HSE06+D3(BJ) gives Al4Se3S [Cm] a formation energy of -0.84 eV per atom.
DFT-HSE06 gives AuGa [Pnma] (remark: doubtful: it relaxed to a cell whose proportions differ from the given one's by over 8%) a lowest optical phonon at the zone centre (negative if imaginary) of 33.77 cm⁻¹.
r2SCAN+rVV10 gives Cs2PbBr3I [I4mm] a calculated band gap of 2.51 eV.
DFT-PBEsol predicts that Al4GeHfO10 [Amm2] has a calculated band gap of 3.93 eV.
PET-OMAD-S (machine-learned potential) predicts that YNi2Si2 [I4/mmm] (+1% biaxial strain in the (110) plane) has an energy relative to the unstrained cell of 1.864 meV/atom and a mean in-plane stress, positive in tension of 2.057 GPa.
WC gives MgHg7SSe7 [P3m1] (on the lattice of MgCd7SSe7) a calculated band gap of 0.00 eV.
optB88-vdW gives 3R-WSe2 [R3m] (-0.5% biaxial strain in the (0001) plane) a calculated band gap of 1.06 eV. In experiments on unstrained WSe2 (2H), the band gap is 1.2 eV (indirect, bulk).
LDA (VWN) predicts that NbFePtPd [I-4m2] (on the lattice of VFePtPd) has a net magnetic moment of 0.43 μB per atom.
MACE-MPA-0 (machine-learned potential) predicts that IrPtNiAl3 [P4mm] has a formation energy of -0.84 eV per atom.
GW (G0W0@r2SCAN) gives PbSb2O6 [C2/m] a calculated band gap of 2.91 eV. Measurements on PbSb2O6 (P-31m) find an optical gap of 3.54 eV (taking the edge as indirect, at an unstated temperature, by diffuse reflectance, on a powder).
SevenNet-l3i5 (machine-learned potential) gives Pb4SnS4Se [R3m] a lowest optical phonon at the zone centre (negative if imaginary) of 18.98 cm⁻¹.
PBEsol+D3(BJ) predicts that BaAl2SiSe6 [P1] (+2.4% biaxial strain in the (010) plane) has a calculated smallest direct gap of 2.544 eV.
DFT-r2SCAN predicts that Y2SH4 [R-3m] (remark: without LO-TO splitting) has a highest zone-center phonon frequency of 1262 cm⁻¹.
optB86b-vdW gives α-TiCr2 (+3% biaxial strain in the (001) plane) a lowest optical phonon at the zone centre (negative if imaginary) of 210.5 cm⁻¹.
MACE-MPA-0 (machine-learned potential) gives Al4As3Sb [R3m] a shear modulus (Hill average) of 30.71 GPa, a Young's modulus (Hill average) of 80.61 GPa, an elastic constant C11 of 118.5 GPa, an elastic constant C12 of 49.57 GPa, an elastic constant C13 of 44.90 GPa and an elastic constant C33 of 129.7 GPa.
r2SCAN+D3(BJ)-ATM predicts that KRb3Br4F4 [Amm2] (remark: doubtful: it includes the strain energy of another functional's geometry) has a formation energy of -2.07 eV per atom.